{"formula": "SrAu2Si2", "sg": "I4/mmm, no. 139", "xc": "PET-MAD-S 1.6 (machine-learned potential)", "remark": "without LO-TO splitting", "highest phonon wavenumber at q = 0 (without LO–TO splitting) [cm^-1]": 395}
{"formula": "Ca2AsN3", "sg": "Cmc21, no. 36", "xc": "r2SCAN meta-GGA", "total (electronic + ionic) dielectric constant": 10.9}
{"formula": "Hf2ZrS4Te2", "sg": "P3m1, no. 156", "xc": "DFT-LDA", "remark": "doubtful: it includes the strain energy of another functional's geometry", "formation energy per atom [eV/atom]": -1.37}
{"formula": "CdScS2", "sg": "R-3m, no. 166", "case": "with the lattice vectors of MgScS2", "xc": "r2SCAN meta-GGA", "bulk resistivity × MFP, basal plane [10⁻¹⁶ Ω m²]": 16.87, "c-axis resistivity–mean free path product [10⁻¹⁶ Ω m²]": 17.89}
{"formula": "Sn5SSe2Te2", "sg": "R3m, no. 160", "xc": "r2SCAN meta-GGA", "formation energy per atom [eV/atom]": -0.34}
{"formula": "Ca4TeSe3", "sg": "R-3m, no. 166", "xc": "PET-MAD-S 1.6+D3(BJ) (machine-learned potential)", "formation energy per atom [eV/atom]": -2.25}
{"formula": "Ti4P5", "sg": "I4/m, no. 87", "xc": "MS-B86bl", "mean density of states in a window of roughly ±0.2 eV centred on EF [states/eV per atom]": 0.345}
{"formula": "ZrAuIn", "sg": "P-6m2, no. 187", "xc": "DFT (PBEsol)", "elastic stiffness coefficient c44 [GPa]": 51.30, "isotropic Poisson ratio (VRH)": 0.301, "longitudinal acoustic velocity (polycrystalline average) [km/s]": 4.260, "shear sound speed (polycrystalline) [km/s]": 2.273, "Debye temperature derived from elastic moduli [K]": 279.5}
{"formula": "potassium orthovanadate", "sg": "Imm2, no. 44", "xc": "r2SCAN meta-GGA", "mass density [g/cm³]": 2.505, "average nearest-neighbor distance [Å]": 2.014, "a-axis lattice constant [Å]": 5.968, "unit-cell parameter b [Å]": 8.204, "lattice constant c [Å]": 6.288, "average distance from the K site to its first coordination shell [Å]": 2.670}
{"formula": "Ca2SnGeSe4", "sg": "P2/m", "case": "-2.25% biaxial strain in the (001) plane, other dimensions held", "xc": "r2SCAN meta-GGA", "average nearest-neighbor distance [Å]": 2.896, "shortest center-to-vertex distance in the Ca coordination polyhedron [Å]": 2.885, "distance from Ca to its farthest first-shell neighbor [Å]": 2.957}
{"formula": "K3LuTa2O8", "sg": "P-3m1, no. 164", "xc": "r2SCAN meta-GGA", "remark": "without LO-TO splitting", "highest phonon wavenumber at q = 0 (without LO–TO splitting) [cm^-1]": 921}
{"formula": "Sr2Se5S", "sg": "P1, no. 1", "xc": "DFT-LDA", "remark": "doubtful: it includes the strain energy of another functional's geometry", "mixing energy relative to SrSe3 and SrS3 in the Pc structure [meV per atom]": 20.71}
{"formula": "Ra2SrSeS2", "sg": "C2/c", "xc": "HSE06 hybrid DFT", "remark": "doubtful: it includes the strain energy of another functional's geometry", "mixing energy relative to Ra2SrS3 and Ra2SrSe3 in the Immm structure [meV per atom]": 5.959}
{"formula": "Ti2W", "sg": "I4/mmm, no. 139", "case": "biaxial ε∥ = +3%, (001) plane", "xc": "r2SCAN meta-GGA", "remark": "doubtful", "distance from Ti to its farthest first-shell neighbor [Å]": 3.320}
{"formula": "SrCa2F6", "sg": "P-31m, no. 162", "xc": "vdW-DF3-opt2", "elastic stiffness coefficient c33 [GPa]": 47.62, "elastic stiffness coefficient c44 [GPa]": 34.29, "isotropic Poisson ratio (VRH)": 0.314, "longitudinal acoustic velocity (polycrystalline average) [km/s]": 5.212, "shear sound speed (polycrystalline) [km/s]": 2.714, "Debye temperature derived from elastic moduli [K]": 353.0}
{"formula": "ScMnGe", "sg": "P-62m, no. 189", "xc": "HSE06 hybrid DFT", "mean atomic volume [Å³/atom]": 18.2}
{"formula": "Ta3Nb3As3Sb2P", "sg": "C2, no. 5", "case": "biaxial ε∥ = -1.5%, (001) plane", "xc": "BEEF-vdW", "ΔE vs. the undeformed cell [meV per atom]": 9.959, "average in-plane normal stress (+ tensile, − compressive) [GPa]": -5.713}
{"formula": "V2GaC", "sg": "R3m, no. 160", "xc": "HSE06 hybrid DFT", "frequency of the lowest Γ-point optical mode (negative values denote imaginary frequencies) [cm^-1]": 126.6}
{"formula": "Ti6Ga2O", "sg": "Fm-3m, no. 225", "xc": "PET-OMAD-S (machine-learned potential)", "remark": "without LO-TO splitting", "highest phonon wavenumber at q = 0 (without LO–TO splitting) [cm^-1]": 547}
{"formula": "BaPt4O8", "sg": "R-3m, no. 166", "xc": "PET-OMat-S (machine-learned potential)", "frequency of the lowest Γ-point optical mode (negative values denote imaginary frequencies) [cm^-1]": -315.4}
{"formula": "K2SrTa2O7", "sg": "I4/mmm", "case": "at 6 GPa", "experiment": "K2SrTa2O7 (I4/mmm) at ambient pressure: volume 14.42 Å³/atom (diffraction)", "xc": "r2SCAN+SOC", "mean atomic volume [Å³/atom]": 13.7}
{"formula": "TiMoS4", "sg": "R3m, no. 160", "xc": "r2SCAN+SOC", "mean density of states in a window of roughly ±0.2 eV centred on EF [states/eV per atom]": 0.287}
{"formula": "InGa3BAs5", "sg": "Cm", "xc": "r2SCAN+D3(BJ)-ATM", "mean atomic volume [Å³/atom]": 21.5}
{"formula": "BeAlGaTe3Se", "sg": "P1, no. 1", "xc": "rSCAN", "remark": "doubtful: it includes the strain energy of another functional's geometry", "formation energy per atom [eV/atom]": -0.58}